Calculated properties

## AlAg in Pm-3m
SCAN results
V/N: 15.9 Å³/atom
measured: AlAg (R-3m): volume = 17.18 Å³/atom (diffraction)

## cubic Rb2KFeF6
DFT-PBEsol results
remark: doubtful
mh* (harmonic average over directions): 3.258 m₀

## ZrTi3Si3Ge in Pm, -0.75% biaxial strain in the (001) plane
DFT-PBE results
longest Ge–X distance (X = first-shell neighbor): 2.833 Å
strain perpendicular to the (001) plane: 0.675 %

## ScYO3 in P3m1
DFT-PBE results
V/N: 12.6 Å³/atom

## ZrTi2N3 in C2/m, ordered C2/m structure
PET-OMat-S (machine-learned potential) results
speed of sound (shear waves, polycrystal): 4.733 km s⁻¹
θD from elastic constants: 715.6 K

## Bi2Sb2S3Te3 in Cm, (010) biaxial strain, ε = -2%
PBE+D3(BJ) results
mh* (harmonic average over directions): 0.124 m₀
E_strain: 5.366 meV/atom
mean in-plane normal stress in the tension-positive convention: -1.567 GPa

## Si3C5 in P-43m
DFT-PBE results
lowest q = 0 optical phonon frequency ν_opt (minus sign if imaginary): 386.5 1/cm

## BaSnZr2O6 in Pmm2
DFT-PBE results
calculated bandgap: 2.93 eV

## gallium(II) sulfide (GaS), two-dimensional crystal
DFT-r2SCAN results
valence band maximum below the vacuum level: 6.50 eV

## ZnB4In in Pmmm
DFT-r2SCAN results
density of electronic states g(E) within roughly 0.2 eV on either side of the Fermi level: 0.143 states/eV per atom

## InGaAlP3 in P3m1
PET-OMat-S (machine-learned potential) results
V/N: 22.6 Å³/atom

## tellurium trioxide (TeO3) in R-3c, shear strain of +3.38% between the [0001] and [11-20] directions
DFT-r2SCAN results
lowest q = 0 optical phonon frequency ν_opt (minus sign if imaginary): 220.8 1/cm

## Zn4Co6O13 in Fmm2
PBE+U results
cell length a: 12.04 Å
b-axis lattice constant: 12.05 Å
c-axis lattice parameter: 8.529 Å

## AuAlTi2O6 in Pmm2, at 10 GPa
DFT-PBEsol results
calculated minimum vertical band gap: 0.915 eV

## PtCu3 in Pm-3m
DFT-PBE results
V/N: 13.0 Å³/atom

## Bi2ScIn3Sb2Te12, sheet, +1.5% biaxial strain in its plane
DFT-PBE results
remark: doubtful
valence band maximum below the vacuum level: 5.24 eV

## K2NaCl3 in I4/mmm, -1% biaxial strain in the (001) plane
HSE06@PBE results
calculated minimum vertical band gap: 6.198 eV

## AgS4Br in I4_1/a
WC results
E_form: 0.19 eV atom⁻¹

## 2H-molybdenum diselenide, at p = 1 GPa
rev-vdW-DF2 results
cell length a: 3.291 Å
c-axis lattice parameter: 12.82 Å
crystal density: 7.010 g/cm3
mean NN distance: 2.535 Å
measured: MoSe2 (2H hexagonal, P63/mmc) at ambient pressure: a = 3.289, c = 12.96 Å (single crystal, single-crystal XRD); MoSe2 (P63/mmc) at ambient pressure: density = 6.9 g/cm³

## Mg2ZrSiO6 in R3
SevenNet-0 (machine-learned potential) results
C44: 69.84 GPa

## Li2Be2GeS in P4mm
DFT-PBE results
remark: without LO-TO splitting
highest Γ-point phonon frequency: 525 1/cm

## K2Al3Ga3 in R3m
DFT-PBEsol results
density of electronic states g(E) within roughly 0.2 eV on either side of the Fermi level: 0.266 states/eV per atom

## ordered Ge0.8125Si0.1875 in Cm, uniaxial strain ∥ [010]: -1.5%, transverse dimensions constant
HSE06@PBE results
calculated minimum vertical band gap: 0.792 eV

## LiBSe2 in P3m1
DFT-HSE06 results
calculated minimum vertical band gap: 0.825 eV